1. L12 AuCu3: optB88-vdW a 3.783 angstrom [measured: a = 3.75 Å (L1_2)]
2. RbPSe6 (space group Pca21): revTPSS formation energy per atom -0.37 eV atom⁻¹
3. C15 Fe2Gd (space group Fd-3m): HSE06+D3 formation energy per atom 0.04 eV atom⁻¹ [measured: formation enthalpy = -35 kJ/mol (at 298 K, by solution calorimetry)]
4. CsYTe3O8 (space group R-3): LDA atomic volume 16.3 Å³/atom [measured: volume = 17.48 Å³/atom (298 K, diffraction)]
5. Y-Sn compound Y5Sn3 (space group P6_3/mcm): r2SCANh a 8.947 angstrom, unit-cell edge length c 6.593 angstrom [measured: a = 8.902, c = 6.536 Å (diffraction)]
6. orthorhombic neodymium gallium oxide: r²SCAN maximum phonon frequency at Γ with the non-analytical term correction 700 cm-1
7. ZnCs2Ge3S8 (space group P2_1/c): r²SCAN (remark: it relaxed far from the starting structure) atomic volume 28.9 Å³/atom [measured: volume = 27.55 Å³/atom (293 K, diffraction)]
8. InSb2S4Cl (space group C2/m): PBEsol theoretical bandgap 1.41 eV [measured: band gap = 1.8 eV (UV-vis diffuse reflectance)]
9. beta-trigermanium tetranitride: PBEsol formation energy per atom -0.16 eV atom⁻¹ [measured: Ge3N4 (phase not stated): formation enthalpy = -0.09664 eV/atom (298 K)]
10. D023 zirconium trialuminide: optB88-vdW a 4.016 angstrom, unit-cell edge length c 17.354 angstrom [measured: a = 4.009, c = 17.261 Å (diffraction)]
11. α-elemental chromium: rev-vdW-DF2 bulk modulus B0 217 GPa [measured: bulk modulus = 160.3 GPa (293 K)]
12. Ga2Na2GeS6 (space group Fdd2), on the r2SCAN structure: CAM-B3LYP theoretical bandgap 6.58 eV [measured: band gap = 3.29 eV (orthorhombic)]
13. α-bismuth iron oxide: PBE theoretical bandgap 1.06 eV
14. Cu2ZnSnSe4 (space group I-42m): HSE06+D3 theoretical smallest direct gap 0.80 eV [measured: Cu2ZnSnSe4 (kesterite, I-4): band gap = 1.0 eV (approximate value)]
15. BaV2O6·H2O (space group P2_12_12_1): LDA a 7.230 angstrom, unit-cell parameter b 8.847 angstrom, unit-cell edge length c 9.486 angstrom
16. L12 PdAu3 (space group Pm-3m): optB88-vdW a 4.103 angstrom